Calculated properties

When SiGe (Pmma) is calculated with r2SCAN, the atomic volume is 21.4 A^3/atom.
We ran MACE-MPA-0+D3(BJ) (machine-learned potential) on In<sub>3</sub>Ga<sub>2</sub>AlSb<sub>6</sub> (Cm) ((001) biaxial strain, ε<sub>∥</sub> = +1.5%, ε<sub>⊥</sub> = 0) and found that its strain energy per atom is 5.111 meV/atom and its average in-plane stress (σ<sub>xx</sub> + σ<sub>yy</sub>)/2 (tensile > 0) is 1.666 GPa.
We ran rev-vdW-DF2 on CdSn2ZnO4 (P4mm) (at 3 GPa) and found that its calculated E<sub>g</sub> is 0.26 eV.
When SbGaSe<sub>2</sub>Te (R3m) is calculated with PET-OMAD-S+D3(BJ) (machine-learned potential), the formation energy is -0.26 eV/atom.
We ran PBEsol on α-Li<sub>3</sub>N (-1.5% equibiaxial strain in (10-10)) (remark: without LO-TO splitting) and found that its maximum zone-center phonon frequency (no LO-TO splitting) is 740 cm^-1.
We ran LDA on ordered Sn<sub>0.5</sub>Si<sub>0.5</sub>C (P6<sub>3</sub>mc) (+4.5% [1-100]/[0001] shear strain) and found that its hole effective mass (harmonic mean over directions) is 0.479 m_e.
Measurements on AlCu (C2/m) find a volume of 14.03 Å³/atom (diffraction). We ran vdW-DF-cx on AlCu (R-3m) and found that its atomic volume is 13.5 A^3/atom.
We ran PBEsol on Ca2TeSeO6 (Pm) and found that its atomic volume is 14.2 A^3/atom.
We ran PET-OMAD-S (machine-learned potential) on BeAu2 (I4/mmm) and found that its atomic volume is 14.0 A^3/atom.
Measurements on unstrained Mg (P63/mmc) find a volume of 23.79 Å³/atom (diffraction). We ran PBEsol on hcp Mg (P63/mmc) (-1.6% biaxial strain in the (11-20) plane) and found that its atomic volume is 22.0 A^3/atom.
We ran PBEsol on ordered AlP<sub>0.375</sub>As<sub>0.625</sub> (Pm) (-1.2% uniaxial deformation along [001]) and found that its a-axis lattice constant is 6.880 Å, its lattice parameter b is 3.967 Å, its c-axis length is 12.98 Å, its density ρ is 3.250 g/cm³, its average nearest-neighbor distance ⟨d<sub>NN</sub>⟩ is 2.399 Å and its minimum first-shell coordination distance d<sub>min</sub> of Al is 2.356 Å.
When Ga3PBiSb (P3m1) is calculated with PET-OMAD-S (machine-learned potential), the lowest ω<sub>opt</sub>(Γ) (< 0 if imaginary) is 30.71 cm^-1.